| crystal | symmetry | case | functional | calculated band gap E_g [eV] | observed |
|---|---|---|---|---|---|
| Ag2CdSSnTe3 | Cm | Cm ordered phase, 67% dissimilar pairs | HISS+SOC | 0.84 | - |
| Co4GeSi3Ta2 | Amm2 | - | OFR2 | 0.00 | - |
| Co3Ni2 | P4/mmm | +2.25% biaxial strain in the (110) plane, other dimensions held | HSE06 | 0.00 | - |
| chalcopyrite P2SnZn | I-42d | under biaxial strain of +3% in the (110) plane | PBE0 | 1.82 | unstrained P2SnZn (I-42d): band gap 1.66 eV |
| CaGe2Rh3 | P6/mmm | - | r²SCAN | 0.00 | - |
| Cr2N5Nb2Ta | Imm2 | - | PBEsol+DMFT | 0.00 | - |
| V6GaRh | Pm-3 | - | MVS | 0.00 | - |
| Co2Sn3Zr3 | P-62m | - | PBEsol | 0.00 | - |
| r-BN | R3m | [1-100]–[11-20] shear strain: +4.5% | SCAN | 4.36 | unstrained BN (3-layer polytype, R3m): optical gap 5.95 eV (8 K, micro-photoluminescence) |
| Ca5Pt2Sn | I4/mcm | - | HSE06 | 0.00 | - |
| CuGe6Pt3 | R-3m | - | TPSS | 0.00 | - |
| Al4Ge4STe3 | Pm | with the lattice vectors of Ga4Ge4Te3S | HSE06+D3(BJ) | 1.25 | - |
| Br2Hg | Cmc21 | at 3 gigapascals | GW (G0W0 from PBE) | 2.43 | Br2Hg (Cmc21) at ambient pressure: band gap 3.6 eV (diffuse reflectance) |
| AsCa2H | P4/nmm | - | PBE0 | 2.14 | - |
| CdMgO6Zn4 | P3m1 | - | PBE0-1/3 | 3.22 | - |
| MnSi2V5 | P-4m2 | -0.75% uniaxial strain parallel to [001] | PBEsol | 0.00 | - |
| C4Cl3CoO4Si | R3 | - | r²SCAN+rVV10 | 4.11 | - |
| Bi2Se4SnTe | P1 | - | GW (G0W0 from HSE06) | 1.35 | - |
| Bi3La6PTe2 | C2/m | with the lattice vectors of La6Bi3PSe2 | HSE12 | 0.00 | - |
| AlKSe2 | I4/mcm | under biaxial strain of +1.2% in the (001) plane | PBEsol+D3(BJ) | 3.06 | - |
| MnNb2 | P-3m1 | - | PBEsol | 0.00 | - |
| C2HgN2Te2 | Cmce | - | r²SCAN+D3(BJ) | 0.00 | - |
| Si | C2/m | +2.4% biaxial strain in the (010) plane | DD-r²SCANH | 1.14 | unstrained Si (crystalline, Fd-3m): band gap 1.1 eV |
| Li10O9Zn4 | P42/nmc | under biaxial strain of +1.5% in the (001) plane, other dimensions fixed | SG4 | 2.29 | - |